First-principles data

1. BaSnTe2 in R-3m: MACE-MPA-0 (machine-learned potential) frequency of the lowest Γ-point optical mode (negative values denote imaginary frequencies) 25.36 cm⁻¹
2. NiAs-type nickel monosulfide, (0001)-plane biaxial strain: +1%: MACE-MPA-0 (machine-learned potential) (remark: without LO-TO splitting) highest-frequency Γ mode without LO–TO splitting 261 cm⁻¹; vs measured: unstrained NiS (R3m): highest zone-centre phonon = 370 cm⁻¹ (Raman)
3. FePt2Ni in P-6m2: GGA-PBEsol net magnetization 1.03 μB per atom
4. Ti7NiSi8 in Cm, #8: MACE-MPA-0 (machine-learned potential) (remark: without LO-TO splitting) highest-frequency Γ mode without LO–TO splitting 414 cm⁻¹
5. Ni2HgGe in Fm-3m, #225: MACE-MPA-0 (machine-learned potential) (remark: without LO-TO splitting) highest-frequency Γ mode without LO–TO splitting 148 cm⁻¹
6. rhombohedral perovskite lanthanum cobalt oxide: GGA-PBEsol a-axis length 5.417 angstrom, c-axis length 12.83 angstrom, ρ_calc 7.511 g/cm^3, mean nearest-neighbour distance 2.014 angstrom; vs measured: a = 5.433, c = 13.074 Å (rhombohedral perovskite), density = 7280 kg/m³, or 7.28 g/cm³ (298 K, theoretical density from lattice constants)
7. HfTaN2 in P-6m2, #187: RPBE+SOC D(E) averaged from about 0.2 eV below to about 0.2 eV above EF 0.319 states/eV per atom, Fermi-surface average of vF 4.887 10⁵ m/s
8. In2AlGaO6 in Cm: MACE-MPA-0 (machine-learned potential) volume per atom 12.0 Å³ per atom